Calculated properties

In the lab, PtSb2 (Pa-3) shows a volume of 22.28 Å³/atom (diffraction).
Q: What does SevenNet-0 (machine-learned potential) give for pyrite-type PtSb2 (space group Pa-3)?
A: The average volume per atom is 24 Å³ per atom.

Q: What does HLE17 give for HfFe2O (space group Cmmm, orthorhombic) (spin-parallel state)?
A: The maximum atom-resolved spin moment is 2.917 μB.